{"formula": "tetragonal bismuth oxychloride", "xc": "vdW-DF3-opt2", "volume [Å³/atom]": 18.7, "measured": "volume 18.59 Å³/atom (diffraction)"}
{"formula": "hcp erbium", "xc": "vdW-DF2", "lattice constant a [Å]": 3.623, "lattice constant c [Å]": 5.634, "measured": "a = 3.559, c = 5.585 Å (hcp, 297 K)"}
{"formula": "cubic Ca₃Cr₂Si₃O₁₂", "sg": "Ia3̄d", "xc": "SCAN", "elastic constant C33 [GPa]": 316, "elastic constant C44 [GPa]": 87.3, "elastic constant C66 [GPa]": 87.3, "measured": "C44 84 GPa (uvarovite, garnet, single crystal, 298 K)"}
{"formula": "monoclinic hafnium oxide", "case": "geometry optimized with r2SCAN", "xc": "LC-ωPBE", "calculated least direct gap [eV]": 11.40, "measured": "smallest direct gap 5.61 eV (monoclinic, powder, 300 K, diffuse reflectance)"}
{"formula": "O'3-sodium nickel oxide", "sg": "C2/m", "xc": "HSEsol", "volume [Å³/atom]": 9.5, "measured": "volume 9.98 Å³/atom (diffraction)"}
{"formula": "orthorhombic perovskite strontium hafnate", "sg": "Pnma", "xc": "RPBE", "lattice constant a [Å]": 5.897, "lattice constant b [Å]": 8.297, "lattice constant c [Å]": 5.857, "measured": "a = 5.765, b = 8.134, c = 5.752 Å (powder, neutron diffraction, on the paper's own axes)"}
{"formula": "cubic copper aluminate", "sg": "Fd3̄m", "xc": "SCAN", "calculated least direct gap [eV]": 0.52}
{"formula": "B2 ScRh", "sg": "Pm-3m", "xc": "BLYP", "lattice constant a [Å]": 3.269, "measured": "a = 3.206 Å (CsCl type)"}